Simulation summary

- Ra2AsI [R-3m], (11-20) facet, thickness t = 9.8 Å: r2SCAN electron affinity (EA) 1.85 eV
- InGaPSb [P3m1], Sn substitutional on In (SnIn), 25% Sn doping: r2SCAN length of lattice vector a 4.259 angstrom, c-axis lattice parameter 7.046 angstrom, avg. dopant–NN distance (4 neighbors) 2.715 angstrom, relative change in volume per atom 0.896 %
- MgZn2S2Se [Imm2], (100) surface, 11.7 Å film: vdW-DF2 electron affinity (EA) 3.75 eV
- RuCo2Al [Fm-3m], (110) facet, thickness t = 4.1 Å: TASK net magnetic moment μ 1.19 Bohr magnetons per atom
- MgY4Zn2Al [R-3m]: PBEsol (remark: without LO-TO splitting) highest-frequency Γ mode without LO–TO splitting 251 1/cm
- IrSbTe [P213], (001) surface, 6.4 Å film: PBEsol electron affinity (EA) 4.45 eV
- barium nickelate [P6_3mc]: PBEsol+U calculated bandgap energy 1.53 eV
- ZrSbSe [Immm], (100) facet, thickness t = 3.8 Å: PBEsol specific surface energy 0.95 J/m²
- Th3N4 [R-3m], neutral Th vacancy (6-fold site), 28-atom cell: HSE06 (remark: doubtful) calculated widest DOS gap near the Fermi level E_F 1.486 eV, total spin magnetic moment of the cell 4 Bohr magnetons, largest on-site spin moment 0.289 Bohr magnetons [observed: undoped Th3N4 (R-3m): band gap 1.7 eV]
- In4Ga2As3Sb3 [P3m1], neutral Sb interstitial (Sb_i), supercell of 36 atoms: mBEEF calculated occupied-unoccupied gap 0.000 eV
- TiV2Ir [Ama2], (110) facet, thickness t = 3.9 Å: vdW-DF-C09 (remark: doubtful: it includes the strain energy of another functional's geometry) specific surface energy 3.10 J/m²
- Al2SeS2 [Cc]: PET-MAD-S 1.6 (machine-learned potential) E_f -1.18 eV/atom
- Hf3NbAl2 [P-3m1]: PBEsol bulk modulus 128 GPa
- Au3InSb2 [I4/mmm]: PBEsol N(E) within ~0.2 eV of E_F 0.426 states/eV per atom
- lithium manganese phosphate [Cmcm], Al substitutional on Mn (AlMn), 1 in every 4 substituted: r2SCAN (remark: not the ground state; doubtful: it includes the strain energy of another functional's geometry) ΔE_sub 0.67 eV
- HfZr5NbN7 [R3m], neutral antisite Hf on the Zr sublattice (HfZr) (site 1 of 5), supercell of 42 atoms: HISS N(E) within ~0.4 eV of E_F 0.267 states/eV per atom
- diplatinum silicide [P31m], vanadium substitutional on Pt (4-fold site), 1 in every 18 substituted: PBEsol N(E) within ~0.4 eV of E_F 0.318 states/eV per atom, spin polarization near E_F 10.52 %, total spin magnetic moment of the cell 2.128 Bohr magnetons, largest on-site spin moment 1.399 Bohr magnetons
- Pb3S2Se [P21/m], (100) surface, 14.6 Å film: HSE06 electron affinity (EA) 3.77 eV
- Au12CuIn3 [P4/mmm], Sn substitutional on In (SnIn) (site 1 of 2), 1 in every 6 substituted: HSE06 N(E) within ~0.4 eV of E_F 0.269 states/eV per atom
- TaV2N [C2/m], (010) facet, thickness t = 4.4 Å: PBEsol+DMFT largest long-lived d-shell local moment in the paramagnetic state 0.310 Bohr magnetons, largest unscreened (instantaneous) d-shell local moment 1.867 Bohr magnetons, mass enhancement factor 1.296
- BaPtGe3 [I4mm], Cu substitutional on Pt (CuPt), 1 in every 5 substituted: PET-OMat-S (machine-learned potential) ΔE_sub 1.49 eV
- PbCd3SSe3 [Pmm2]: HSE06 calculated widest DOS gap near the Fermi level E_F 1.562 eV, calculated occupied-unoccupied gap 1.562 eV
- RbBrF2 [R-3m], (11-20) facet, thickness t = 6.8 Å: r2SCAN electron affinity (EA) 2.81 eV
- CoPd6Zn [P4/mmm], neutral interstitial O (O_i), 32-atom cell, μ_i = μ_i(pure element): r2SCAN formation energy 0.50 eV